First-principles data

formula  space group  case  experimental value  method  remark  volume [Å³ per atom]
Al$_{2}$As$_{3}$In$_{4}$Sb$_{3}$  Cm  -  -  DFT-r2SCAN  -  29.6
O$_{3}$ScY  P6$_{3}$/mmc  -  -  PET-MAD-S 1.6 (machine-learned potential)  -  14.1
tin(IV) bromide (SnBr$_{4}$)  P$\bar{4}$3m  -  SnBr4 (P21/c): volume 38.96 Å³/atom (diffraction)  PET-OMat-S+D3(BJ) (machine-learned potential)  -  37.0
calcium nitride bromide (Ca$_{2}$NBr)  R$\bar{3}$m  +2.25% biaxial strain in the (0001) plane  -  rev-vdW-DF2  -  20.7
Mg$_{3}$Sb$_{4}$Y$_{2}$  P$\bar{4}$3m  -  -  MACE-MPA-0 (machine-learned potential)  -  35.9
Mo$_{2}$S$_{3}$Se  Pmm2  -  -  GFN1-xTB (tight binding)  doubtful: it relaxed to a cell whose proportions differ from the given one's by over 8%  18.5
F$_{2}$HfTe  P4/mmm  -2% biaxial strain in the (001) plane  -  TPSS  -  22.8
SiSmZn  P4/nmm  -  -  DFT-PBE  -  21.0
Fe$_{5}$Ni$_{3}$  C222  -1% biaxial strain in the (001) plane  -  DFT-PBEsol  -  10.8
cesium lead chloride (CsPbCl$_{3}$)  R3m  +1% biaxial strain in the (0001) plane  unstrained CsPbCl3 (Pm-3m): volume 35.22 Å³/atom (diffraction)  DFT-PBEsol  -  35.5
CaHfCd6  P4/mmm  +1.6% uniaxial strain along [100]  -  PET-OMat-S (machine-learned potential)  -  23.3
Al$_{8}$As$_{3}$P$_{5}$  Pm  -  -  DFT-PBE  -  21.8
hcp cadmium  P6$_{3}$/mmc  at 6 GPa  Cd (P63/mmc) at ambient pressure: volume 21.59 Å³/atom (diffraction)  PBEsol+D3(BJ)  -  18.5
Pb5GeSi2  Cm  -  -  PET-OMat-S (machine-learned potential)  -  34.5
cubic lead titanate  Pm$\bar{3}$m  -  PbTiO3 (P4mm): volume 12.68 Å³/atom (298 K, diffraction)  DFT-PBE  -  12.5
CGeTa$_{2}$  Immm  -  -  DFT-r2SCAN  -  15.1